Within PET-MAD-S 1.6 (machine-learned potential), NbV2Si (Ama2) is found to have a bulk modulus of 173 GPa.
As measured, VAu2 (Cmcm) has a = 8.482, b = 4.81, c = 4.684 Å (diffraction, on the paper's own axes). Within GGA-PBEsol, VAu2 (Cmcm) (-1.5% uniaxial deformation along [100]) is found to have a lattice constant a of 8.291 Å, a lattice constant b of 4.806 Å, a lattice constant c of 4.805 Å, a density of 15.44 g/cm³, a mean distance to the nearest neighbour of 2.731 Å and a shortest distance from Au to its first shell of neighbours of 2.719 Å.
ordered In0.5Ga0.25Al0.25N (Amm2) (+1% uniaxial deformation along [100]) was studied in HSE06+BSE, where its median energy of the optical transitions equals 6.141 eV.
Pb3Hg3S2Te4 (P4mm) was studied in WC, where its density of states within about 0.4 eV of the Fermi level equals 0.428 states/eV per atom.
ordered In0.4Ga0.6P0.8Sb0.2 (R3m) was studied in GGA-PBEsol, where its volume equals 23.9 Å³/atom.
Within PET-OMat-S (machine-learned potential), Mo5Ni2 (C2/m) is found to have a lowest optical phonon at the zone centre (negative if imaginary) of -60.49 cm⁻¹.
NdPd2Sn2 (I4/mmm) (-1% uniaxial deformation along [100]) was studied in HSEsol, where its magnetic moment equals 0.63 μB/atom.
Within r²SCAN, Ga (gallium) (Pa-3) (remark: doubtful) is found to have a density of states within about 0.2 eV of the Fermi level of 0.333 states/eV per atom.
ordered In0.6Al0.4Sb0.6As0.4 (Cm) (at 1 GPa) was studied in HSE, where its longest distance from As to its first shell of neighbours equals 2.647 Å and its change in volume equals -1.772 %.
Within r²SCAN, TaRuCoGa (F-43m) (-1% biaxial strain in the (111) plane) is found to have a volume of 13.7 Å³/atom.
Within LAK, Ti4Mo (R-3m) is found to have a calculated band gap of 0.00 eV.
Within r²SCAN+rVV10, Cu2Se3 (Cmcm) is found to have a reflectance at 589 nm of 41.46 %, a refractive index at 589 nm of 2.220, an extinction coefficient at 589 nm of 2.191, a refractive index at 193 nm of 1.850 and an extinction coefficient at 193 nm of 1.526.
Within GGA-PBEsol, Ta8BP3 (P422) is found to have a density of states within about 0.4 eV of the Fermi level of 0.536 states/eV per atom.
Within r²SCAN-L, Mg3TiRh4 (P4/mmm) is found to have a volume of 14.8 Å³/atom.
ordered Hf0.5Zr0.5S0.25Se1.75 (P3m1) ((0001) plane strained biaxially by +1.5%) was studied in LDA, where its calculated band gap equals 0.39 eV.
AgCuSO4 (I-4) was studied in GGA-PBEsol, where its calculated smallest direct gap equals 0.542 eV.